wurtzite zinc monosulfide (P63mc), -2% biaxial strain in the (0001) plane
functional: PBE
ΔE vs. the undeformed cell: 7.871 meV atom⁻¹
mean in-plane stress σ∥ (positive = tensile): -3.054 GPa

TiGeO4 (Cmmm)
functional: rigid-ion Morse (force field)
lowest zone-center optical phonon frequency (negative if imaginary): 223.8 cm-1

TaNb3As2Bi2 (Cm), -1.5% biaxial strain in the (010) plane
functional: PBEsol
longest Ta bond length in the first coordination shell: 2.876 angstrom
strain component in the direction normal to (010): 1.716 %

AuNi6Al (P4/mmm)
functional: PET-OMat-S (machine-learned potential)
remark: without LO-TO splitting
maximum zone-center phonon frequency (no LO-TO splitting): 328 cm-1

NaS (disodium disulfide) (F-43m)
functional: PBE
ρ: 1.435 g/cm³
avg. NN distance rNN: 2.745 angstrom
lattice parameter a: 6.340 angstrom
minimum Na–neighbor distance d_min: 2.745 angstrom
measured: NaS (α, Na2O2 type, P-62m): density 2.01 g/cm³

InGaP2 (P3m1)
functional: HSE06@PBE
calculated direct band gap: 1.375 eV
measured: InGaP2 (alloy, F-43m): band gap 1.9 eV (295 K)

CeAu4Si2 (Cmmm), +3% biaxial strain in the (100) plane
functional: LDA (VWN)
remark: doubtful
DOS within ~0.2 eV of EF: 1.254 states/eV per atom
electron spin polarization in an energy window around EF: 67.67 %

CdZnTe2 (P3m1)
functional: rev-vdW-DF2
atomic volume: 33 Å³/atom

Pt5NiGe3Si (Amm2), -3% uniaxial strain along [100], other dimensions held
functional: PBEsol
DOS within ~0.2 eV of EF: 0.410 states/eV per atom
ΔE vs. the undeformed cell: 16.30 meV atom⁻¹
σ_uniaxial (tensile > 0): -11.93 GPa

Sc2AlGa3N6 (Pm)
functional: MACE-MPA-0 (machine-learned potential)
lowest zone-center optical phonon frequency (negative if imaginary): 63.76 cm-1

Ba2HfZrO6 (Fm-3m), at 3 GPa
functional: LAK
atomic volume: 15 Å³/atom

Ca2Hg3Si (R-3m)
functional: r2SCAN
remark: doubtful: it includes the strain energy of another functional's geometry
E_f: -0.2 eV atom⁻¹

LuTaO4 (lutetium orthotantalate) (P-4m2)
functional: r2SCAN
hole effective mass (harmonic mean over directions): 1.404 m₀

Mg2GeSiN4 (Pc), +2.4% uniaxial strain along [100]
functional: PBEsol
hole effective mass (harmonic mean over directions): 1.732 m₀
ΔE vs. the undeformed cell: 5.122 meV atom⁻¹
σ_uniaxial (tensile > 0): 6.299 GPa

SnMgO2 (P4/nmm)
functional: SCAN
calculated direct band gap: 2.202 eV

hexagonal lanthanum sesquioxide
functional: LDA
calculated band gap: 3.7 eV
measured: band gap 5.4 eV (single crystal, optical absorption edge)